formula & space group & system & theory & remark & result & experimental value \\
\hline
HfAuZn4 & P6/mmm & - & PET-MAD-S 1.6 (machine-learned potential) & - & E_form -0.26 eV atom⁻¹ & - \\
InGa2AlP4 & I-4 & neutral Al vacancy, 40-atom cell & r2SCAN & - & net spin magnetisation per cell 3 μB; maximum atom-resolved spin moment 0.346 μB & - \\
CrMn2Si & P4/mmm & (110) surface, 5.9 Å film & PBEsol & doubtful & avg. NN distance rNN 2.375 Å; film thickness t from the outermost nuclear positions 4.428 Å; shortest interatomic contact 2.341 Å & - \\
X1-Lu2O5Si & - & tungsten on the lutetium site (site 2 of 2), 1/8 substitution & HSE06 & - & calculated max. energy gap near EF 2.812 eV; calculated highest occupied to lowest unoccupied eigenvalue gap 2.737 eV; net spin magnetisation per cell 3 μB & undoped Lu2O5Si (C2/c): optical gap = 6.6 eV (8 K) \\